LDA predicts that LaPd2Sb2 [P4/nmm] has a density of states within about 0.4 eV of the Fermi energy of 0.391 states/eV per atom.
PBE predicts that Cr substituting for W in a sheet of WSSe (8.33% Cr) (remark: doubtful) has an electron affinity (EA) of 3.60 eV.
PBE+D3(BJ) predicts that CdSiS3 [P3m1] has a bulk modulus B0 of 43 GPa.
Experimentally, bulk Pd (phase not stated) has a band gap of 0 eV (a metal, no gap). r2SCAN gives hcp Pd(10-10) [P63/mmc] (4.8 Å slab) a calculated bandgap energy of 0.00 eV.
PET-OMat-S (machine-learned potential) predicts that Al2AsGa2P3 [Cm] has a volume per atom of 21.5 Å³ per atom.
r2SCAN+D3(BJ) gives As5Ga3In2(11-20) [R3m] (4.1 Å slab) an electron affinity (EA) of 3.58 eV.
PBE predicts that NiPtRu2 [P4mm] has a calculated bandgap energy of 0.00 eV.
r2SCAN+rVV10 predicts that AgCs4LiO8V2 [Cm] (remark: doubtful) has a hole conductivity effective mass (directional harmonic mean) of 8.431 m0.
PBEsol gives Pb4Se5Sn [I4/mmm] a volume per atom of 28.0 Å³ per atom.
LDA gives a (001)-oriented film of Ag (around 12 angstroms thick, outermost silver swapped out for platinum) an average nearest-neighbor distance ⟨dNN⟩ of 2.788 angstrom, a thickness excluding van der Waals radii of 9.815 angstrom and a substituent–host nearest-neighbor distance in the film of 2.769 angstrom.
In the lab, undoped N4Si3 (amorphous) shows a band gap of 5.0 eV (298 K). PBEsol predicts that the V(N)[0] defect (site 1 of 2) in beta-N4Si3 (42-atom host supercell) has a calculated largest gap near EF of 2.372 eV and a calculated E_LUMO − E_HOMO of 0.000 eV.
MACE-MPA-0 (machine-learned potential) predicts that HfO4Zr(110) [I41/a] (7.1 Å slab) has a surface energy σ of 0.89 J m⁻².
When C2CdMgO6 (R-3) is measured, a = 4.777, c = 15.641 Å (dolomite type). r2SCAN predicts that cadmium dolomite (C2CdMgO6) has a lattice parameter a of 4.795 angstrom and a lattice parameter c of 15.54 angstrom.
In experiments on Ga2S3 (Cc), the band gap is 2.8 eV. HSE06@PBE gives α′-Ga2S3 [Cc] a calculated bandgap energy of 2.60 eV.
r2SCAN+D3(BJ)-ATM gives BaF4Zn(010) [Cmc21] (14.6 Å slab) a valence band maximum below the vacuum level of 7.56 eV.
RPBE gives GeO8Si2Sn [C2] (remark: doubtful: it includes the strain energy of another functional's geometry) a mixing energy relative to GeSiO4 and SnSiO4 in the C2221 structure of 1.857 meV per atom.
PBE gives a neutral Nb vacancy in WC-type NbN [P-6m2] (36-atom cell) a density of states within about 0.4 eV of the Fermi energy of 0.215 states/eV per atom.
In the lab, InSb (F-43m) shows a volume of 34.12 Å³/atom (diffraction). SevenNet-0 (machine-learned potential) predicts that InSb [Imm2] has a volume per atom of 28.4 Å³ per atom.
LDA gives a neutral Cr vacancy (site 3 of 3) in Cr2S3 [R-3] (30-atom cell) (remark: doubtful: the moment doesn't fit the electron count, so bands are partly filled on this k-mesh) a total magnetic moment per cell of 1.52 μB and a largest atomic spin magnetic moment of 2.016 μB.
In the lab, Y2O3 (cubic, Ia-3) shows a mean surface energy of 1.66 J/m² (surface enthalpy). MACE-MPA-0 (machine-learned potential) gives the (010) surface of Y2O3 [Pccn] (12.1 Å film) a surface energy σ of 0.51 J m⁻².
r2SCAN gives the Sc(Zr) defect in HfN3NbZr [C2] (1 of 5 replaced) a density of states within about 0.4 eV of the Fermi energy of 0.332 states/eV per atom.
r2SCAN+rVV10 predicts that a neutral H interstitial in AlB2-type MgB2 [P6/mmm] (24-atom cell, B-rich) (remark: doubtful: it includes the strain energy of another functional's geometry) has a formation enthalpy of 0.76 eV.
PBEsol gives the P(S) defect (site 2 of 3) in S4Se4Sn3Ti [Cm] (P doping level: 25%) a calculated E_LUMO − E_HOMO of 0.000 eV.
PBE gives a neutral C vacancy in Zr3CN2 [P-3m1] (24-atom cell) a density of states within about 0.4 eV of the Fermi energy of 0.297 states/eV per atom.
PET-OMAD-S (machine-learned potential) gives the Hg(S)[0] defect in CdHgSSe [R3m] (relative to the pure elements, supercell of 28 atoms) a formation enthalpy of 2.58 eV.
PBEsol predicts that Co3Ni3Pt2 [C2/m] has a volume per atom of 11.8 Å³ per atom.
HSE06@PBE gives a 2D form of ClF4Ge4N [Cm] (number of layers: 1) a calculated minimum direct band gap of 4.367 eV.
PET-OMAD-S (machine-learned potential) predicts that NPTi2 [R-3m] has a volume per atom of 11.9 Å³ per atom.
rev-vdW-DF2 gives a 2D form of MnPSe3 [C2/m] (2-layer-thick film) an electron work function of 5.00 eV.
r2SCAN predicts that the Sn(Ta) defect in Li2NbO6Ta [R3] (1 of 4 replaced) has a calculated largest gap near EF of 3.856 eV and a calculated E_LUMO − E_HOMO of 0.000 eV.
AM05 gives the V(O)[0] defect in layered LiO2Ti [R-3m] (28-atom host supercell) a density of states within about 0.4 eV of the Fermi energy of 0.385 states/eV per atom.
r2SCAN gives a neutral Co vacancy in IrCoNiAl3 [P4mm] (24-atom cell, from the pure elements) (remark: doubtful: it includes the strain energy of another functional's geometry) a formation enthalpy of 1.35 eV.